Task: estimate the r2SCAN+rVV10 result for monoclinic iron phosphorus trisulfide [C2/m].
Answer: magnetic moment 0.80 μ_B/atom

Q: What does DFT-PBE give for an isolated sheet of molybdenum ditelluride (uniaxial strain of +2.4% parallel to the shortest primitive vector) (remark: without LO-TO splitting)?
A: The maximum zone-center phonon frequency (no LO-TO splitting) is 275 cm^-1.

Task: estimate the DFT (LDA) result for rhombohedral magnesium zinc tin oxide MgZnSn₂O₆ [R3].
Answer: CBM effective mass 0.25 m_0

Task: estimate the DFT (r2SCAN) result for HfZrO4 [P4/nbm] (on the lattice of HfTiO4) (remark: doubtful).
Answer: reciprocal of the direction-averaged inverse hole effective mass 1.235 m_0

Q: What does DFT-PBE give for trigonal vanadium tungsten molybdenum sulfide VWMo₂S₈ [P3m1] (lattice fixed to that of NbWMo₂S₈)?
A: The electronic DOS in a window of about ±0.4 eV centered on the Fermi energy is 0.141 states/eV per atom, the DOS spin polarization near E_F is -29.34 % and the largest on-site spin moment is 1.042 μ_B.

Q: What does DFT-PBE give for rhombohedral potassium yttrium oxide KYO₂ [R3̄m] (remark: without LO-TO splitting)?
A: The maximum zone-center phonon frequency (no LO-TO splitting) is 459 cm^-1.

Q: What does DFT-PBEsol give for tetragonal Th₂SbN₂ [I4/mmm] ((001)-plane biaxial strain: -1%) (remark: without LO-TO splitting)?
A: The maximum zone-center phonon frequency (no LO-TO splitting) is 569 cm^-1.

Task: estimate the HSE06@PBE result for trigonal Al₆P₅As [P3m1].
Answer: calculated band gap 1.97 eV

Q: What does MACE-MPA-0 (machine-learned potential) give for hexagonal zinc telluride [P6₄22]?
A: The volume per atom is 26.6 Å^3/atom.
As measured, ZnTe (F-43m) has a volume of 28.22 Å³/atom (diffraction).

Task: estimate the LAK result for Al2B3N3P2 [Cm] (at 15 GPa) (remark: doubtful).
Answer: CBM effective mass 0.61 m_0

Q: What does PW91 give for monoclinic HfGe₃O₈ [C2/m]?
A: The calculated minimum direct energy gap is 1.629 eV.

Q: What does SevenNet-0 (machine-learned potential) give for tetragonal strontium lead tin oxide SrPbSn₂O₆ [P4/mmm]?
A: The min. optical phonon freq. at Γ (imag. as negative) is -92.22 cm^-1.

Q: What does PET-OMat-S (machine-learned potential) give for CrHf4NbN6 [P-3m1]?
A: The volume per atom is 11.0 Å^3/atom.

Q: What does LDA (VWN) give for a sheet of ZrNCl (-1.2% biaxial strain in its plane)?
A: The calculated minimum direct energy gap is 1.887 eV.

Q: What does PET-OMAD-S (machine-learned potential) give for tetragonal intermetallic RuIn₃ [P4₂/mnm] (uniaxial [001] strain of -3%)?
A: The E_strained − E_unstrained is 4.908 meV per atom and the uniaxial tensile stress (negative in compression) is -2.340 GPa.

Task: estimate the PET-OMAD-S (machine-learned potential) result for SnSi2 [Fm-3m].
Answer: total energy with respect to the P3̄m1 structure 541.8 meV per atom

Q: What does DFT-PBEsol give for orthorhombic zinc silicon nitride ((010)-plane biaxial strain: +2.4%)?
A: The volume per atom is 10.6 Å^3/atom.

Q: What does GW (G₀W₀@PBE) give for hexagonal lanthana [P3̄m1]?
A: The calculated band gap is 5.67 eV.
When it is measured, the band gap is 5.4 eV.

Q: What does vdW-DF give for tetragonal sodium perrhenate [I4₁/amd]?
A: The reciprocal of the direction-averaged inverse hole effective mass is 3.008 m_0, the single-crystal elastic constant C11 is 41.77 GPa, the single-crystal elastic constant C12 is 8.26 GPa, the single-crystal elastic constant C13 is 31.14 GPa and the single-crystal elastic constant C33 is 47.69 GPa.

Task: estimate the DFT-PBE result for Ga2AlP3 [P3m1] (+1% biaxial strain in the (11-20) plane, other dimensions held).
Answer: E_strained − E_unstrained 2.314 meV per atom and mean in-plane stress σ_∥ (positive = tensile) 1.875 GPa

Task: estimate the MACE-MPA-0 (machine-learned potential) result for trigonal bismuth indium gallium oxide Bi₂InGaO₆ [P3̄m1].
Answer: min. optical phonon freq. at Γ (imag. as negative) -241.8 cm^-1

Task: estimate the r2SCAN0 result for Zn5S4Se [R3m].
Answer: calculated band gap 3.85 eV

Task: estimate the DFT-PBEsol result for tetragonal lead hafnium tin oxide Pb₂HfSnO₆ [P4/m].
Answer: volume per atom 13.6 Å^3/atom

Task: estimate the DFT (LDA) result for tetragonal CsTlFBr [P4mm] (remark: doubtful; without LO-TO splitting).
Answer: maximum zone-center phonon frequency (no LO-TO splitting) 234 cm^-1

Task: estimate the SevenNet-l3i5 (machine-learned potential) result for orthorhombic Si₂GeO₆ [C222] ((100)-plane biaxial strain: +1.2%).
Answer: E_strained − E_unstrained 2.211 meV per atom and mean in-plane stress σ_∥ (positive = tensile) 1.983 GPa

Task: estimate the PW91 result for monoclinic NaMgHCl₂ [P2/m] (remark: doubtful: it includes the strain energy of another functional's geometry).
Answer: ΔE_f -1.32 eV/atom

Task: estimate the DFT-PBE result for BaCd2P2 [P-3m1].
Answer: volume per atom 26.1 Å^3/atom

Task: estimate the DFT-PBEsol result for 2H-CuScO2 [P63/mmc].
Answer: volume per atom 12.6 Å^3/atom
Measurements on it find a volume of 12.78 Å³/atom (11 K, diffraction).

Task: estimate the DFT-PBE result for monoclinic carbon dioxide [C2/c].
Answer: volume per atom 8.0 Å^3/atom
As measured, CO2 (Pa-3) has a volume of 14.82 Å³/atom (150 K, diffraction).

Task: estimate the DFT-PBEsol result for monoclinic ScInSi₂O₇ [C2].
Answer: volume per atom 11.8 Å^3/atom

Q: What does rigid-ion Morse (force field) give for rhombohedral aluminum oxide [R3m] (uniaxial [0001] strain of +1.2%) (remark: without LO-TO splitting)?
A: The maximum zone-center phonon frequency (no LO-TO splitting) is 878 cm^-1.
Experimentally, unstrained Al2O3 (corundum, R-3c) has a highest zone-centre phonon of 751 cm⁻¹ (ceramic, Raman backscattering).

Task: estimate the DFT-PBE result for Nb2VN3 [Immm] (at 4.5 GPa).
Answer: electronic DOS in a window of about ±0.2 eV centered on the Fermi energy 0.568 states/eV per atom, DOS spin polarization near E_F 20.45 % and largest on-site spin moment 0.836 μ_B